First-principles data

formula, symmetry, theory, average volume per atom [Å³ per atom], measured
tetragonal SiC₃, P4̄m2, PET-OMAD-S (machine-learned potential), 7.9, -
cubic Cd₄SeS₃, P4̄3m, r²SCAN, 26.3, -
Li2Zn2AsP, P-4m2, PBE, 16.8, -
Pb2LaNbS2O4, Pmm2, PBEsol, 20.7, -
hexagonal niobium carbide, P6₃/mmc, AM05, 11.1, NbC (Fm-3m): volume 11.16 Å³/atom (diffraction)
orthorhombic TlSrI₃, Cmcm, PBEsol, 41.2, -
orthorhombic titanium orthosilicate, Cmmm, rigid-ion Morse (force field), 9.4, -
CsRbNaScF6, F-43m, PBEsol, 16.4, -
triclinic W₆Ta, P1̄, PBE, 16.4, -
A7 antimony, -, PET-OMAD-S (machine-learned potential), 29.8, volume 30.20 Å³/atom (diffraction)
MgO, Fm-3m, revPBE+D3(BJ), 9.2, volume 9.44 Å³/atom (diffraction)
orthorhombic HfNbC₂, Pmmn, SevenNet-l3i5 (machine-learned potential), 12.0, -
monoclinic Pb₂SnS₂Se, Cm, SevenNet-0 (machine-learned potential), 27.5, -
Zn2TeS, P-4m2, PBE+D3(BJ), 23.5, -
orthorhombic Ni₃Fe, Pmmn, SevenNet-l3i5 (machine-learned potential), 10.9, Ni3Fe (Pm-3m): volume 11.14 Å³/atom (diffraction)
cubic carbon, Fd3̄m, PBE, 5.7, "volume 5.67 Å³/atom (293 K, diffraction)"